Calculated properties

compound & symmetry & system & functional & result & expt. \\
\hline
RbNa2P & Pmmn & on the lattice of CsNa2P & r²SCAN & lowest zone-centre optic mode frequency (negative when imaginary) 47.32 cm⁻¹ & - \\
NiRh$_{2}$ & No. 71 & - & PBEsol+DMFT & maximum long-time d-shell magnetic moment in the paramagnetic phase 0.212 Bohr magnetons; largest instantaneous d-shell moment m$_{inst}$ 1.301 Bohr magnetons; ratio of the quasiparticle effective mass to the band mass 1.453 & - \\
vanadium disilicide & No. 63 & constrained to the TiSi$_{2}$ lattice & GGA-PBEsol & calculated band-gap energy 0.00 eV & unstrained VSi2 (P6222): band gap = 0 eV (a metal, no gap) \\
SrTiSi$_{2}$O$_{7}$ & No. 63 & -0.75% uniaxial strain parallel to [001] & rigid-ion Morse (force field) & average volume per atom 12.3 Å^3/atom & - \\
CaAg$_{2}$Ga$_{4}$ & No. 139 & - & GGA-PBEsol & average volume per atom 18.6 Å^3/atom & - \\
HfNb$_{2}$C$_{2}$ & No. 71 & - & r²SCAN & average volume per atom 13.9 Å^3/atom & - \\
CdAg & No. 141 & - & MS1 & average volume per atom 18.5 Å^3/atom & CdAg (Pm-3m): volume = 18.46 Å³/atom (diffraction) \\
HfVI$_{6}$ & No. 12 & - & rVV10 & net magnetization 0.00 μB per atom & - \\
HfPt2Ga & P63/mmc & +1.5% biaxial strain in the (11-20) plane, other dimensions held & SCAN+rVV10 & density of states N(E) averaged over approximately E$_{F}$ ± 0.2 eV 0.360 states/eV per atom; E(ε) − E(0) 11.38 meV per atom; mean biaxial stress (tension positive) 6.947 GPa & - \\
MoRh & P4/mmm & - & r²SCAN & θ$_{D}$^el 499.7 K & - \\
Zn$_{5}$S$_{2}$SeTe$_{2}$ & No. 8 & under biaxial strain of -2% in the (001) plane & AM05 & calculated band-gap energy 0.91 eV & - \\
MgCd2ZnTe4 & R3m & - & GGA-PBEsol & average volume per atom 32.4 Å^3/atom & - \\